Formula, Symmetry, System, experimental value, Method, Remark, Result
Ni4CaO8, R-3m, +1% biaxial strain in the (0001) plane, -, mBEEF, -, highest spin moment of any atom 1.636 μ_B
Al2Ga5As4Sb3, R3m, -, -, GAM, -, ΔE_f -0.1 eV/atom
TiSi3C4, Amm2, +1.5% uniaxial strain along [010], -, HSE06, -, calculated direct band gap 2.502 eV
Zn2SnCdTe4, I-4, -, -, PBEsol, without LO-TO splitting, highest optical phonon frequency at Γ 178 cm⁻¹
ZrO2, Pnma, -, ZrO2 (phase not stated): band gap 5.8 eV (gate oxide), HSE06, -, calculated electronic band gap 5.8 eV
CuSnF6, P-1, -, -, r²SCAN+rVV10, -, magnetization M 0.1 μB/atom
3R-MoTe2, R3m, -, "MoTe2 (P63/mmc): smallest direct gap 1.06 eV (roughly, as the A exciton's energy, at an unstated temperature, by spectroscopic ellipsometry, on exfoliated multilayer flakes)", LDA, -, calculated direct band gap 1.187 eV
Sn2RuCo3Mn2, Fmmm, -, -, PBEsol, -, K_0 194 GPa
GaAl5, P-3m1, -, -, PET-MAD-S 1.6 (machine-learned potential), -, ΔE_f 0.0 eV/atom
Al3CuTi4, P4/mmm, -, -, r2SCAN, -, D(E) averaged from about 0.2 eV below to about 0.2 eV above E_F 0.737 states/eV per atom
Sn2AlCuO6, R3, at 4 GPa, -, r2SCAN, -, wavenumber of the lowest-lying optical phonon at the Brillouin zone centre (negative if imaginary) 100.3 cm⁻¹
AlIn2NAs2, Cm, -, -, r2SCAN, -, D(E) averaged from about 0.2 eV below to about 0.2 eV above E_F 0.021 states/eV per atom
WTiSc, Imma, -, -, HSE06, -, calculated electronic band gap 0.0 eV
SnTlRh2Ca, I4mm, at 5 GPa, -, PBEsol, -, V/N 20 A^3/atom
Au2YSi2, I4/mmm, +4.5% shear strain between [110] and [001], -, PET-MAD-S 1.6 (machine-learned potential), without LO-TO splitting, highest optical phonon frequency at Γ 493 cm⁻¹
Zn5Hg3S5Se3, P3m1, -2.4% biaxial strain in the (0001) plane, -, SCAN0, -, calculated direct band gap 1.210 eV